Simulation summary

When 1T-TiSe2 in P-3m1 is calculated with PBE+D3(BJ) (remark: without LO-TO splitting), the top zone-centre optical mode is 311 cm^-1.
When cuprite (Cu2O) (+2.4% biaxial strain in the (001) plane) is calculated with DFT (PBEsol) (remark: without LO-TO splitting), the top zone-centre optical mode is 661 cm^-1. As measured, unstrained Cu2O (cuprite, Pn-3m) has a highest zone-centre phonon of 605 cm⁻¹ (single crystal, infrared reflectance with Kramers-Kronig transformation).